Computed values

cadmium oxide, (110) thin film, roughly 8 Å in thickness, outermost Cd sites occupied by Mg by PBE (remark: doubtful) -> work function 4.6 eV
PtSn2, (111) thin film, slab thickness of about 11 Å by PBE -> work function 4.1 eV
face-centered cubic lead, (0 0 1) face, 14.8 Å thick by PW91 -> work function 3.9 eV; vs measured: Pb (Fm-3m): work function = 4.2 eV
ruthenium, (0001) thin film, roughly 8 Å in thickness, outermost Ru sites occupied by Co by vdW-DF-cx -> work function 4.8 eV
RuCuAl4 (space group R-3m), (11-20) surface, 4.1 Å film by vdW-DF2 -> work function 4.2 eV
FeSi-type SbZr, (0 0 1) face, 5.6 Å thick by r²SCAN -> work function 4.5 eV
CNTi2 (space group R-3m), (11-20) face, 7.5 Å thick by LDA -> work function 3.7 eV
NbVN2 (space group P3m1), (11-20) surface, 4.6 Å film by WC -> work function 3.4 eV
AlGe2SnY2, (100) thin film, roughly 10 angstroms thick, using the ordered phase's crystallographic axes, outermost yttrium atoms replaced by lanthanum by PBE -> work function 2.5 eV
NiAs-type chromium monotelluride, (10-10) face, 14.0 Å thick by LDA -> work function 4.7 eV
monoclinic Cr3Te4, (1 1 0) face, 7.5 Å thick by PBEsol -> work function 4.7 eV; vs measured: Cr3Te4 (C2/m): work function = 5.49 eV (film, 7 nm, synchrotron photoemission)
hafnium oxide, (100) thin film, roughly 7 Å in thickness, outermost O sites occupied by S by revPBE -> work function 4.1 eV
niobium phosphide (space group I41md), (1 1 0) face, 8.2 Å thick by PBEsol -> work function 4.0 eV
Se4SnZr (space group C2/m), ultrathin sheet, 1 layer thick by LDA -> work function 6.0 eV
zirconium nitride (space group P63/mmc), (10-10) face, 8.2 Å thick by PBEsol -> work function 3.4 eV; vs measured: ZrN (Fm-3m): work function = 3.9 eV
TaW, (010) film, about 9 Å thick ({110} on the underlying cubic axes), with Ti for the outermost Ta by PBEsol -> work function 4.7 eV
TiSnSe (space group P3m1), (11-20) surface, 5.0 Å film by r²SCAN (remark: doubtful) -> work function 4.0 eV
C5NbTa4, (100) thin film, approx. thickness: 9 Å, orientation: {211} (parent cubic basis) by PBE -> work function 4.2 eV
NbW (space group Cmmm), (0 1 0) face, 6.8 Å thick by BLYP -> work function 3.8 eV
BrN2ScV2 (space group P-6m2), (11-20) face, 6.2 Å thick by PBE -> work function 3.5 eV
titanium monoselenide, (100) thin film, roughly 10 Å in thickness, outermost Se sites occupied by S by MS2 -> work function 4.7 eV
PtTe (space group R-3m), sheet, 3 layers by PBE+SOC -> work function 4.5 eV
1T'-molybdenum ditelluride, ultrathin sheet, 2-layer by PBE+D3(BJ) -> work function 4.4 eV; vs measured: MoTe2 (1T' (monoclinic), P21/m): work function = 4.5 eV (film, UPS)
GeLiTl (space group P63mc), (10-10) face, 3.9 Å thick by PBE -> work function 3.6 eV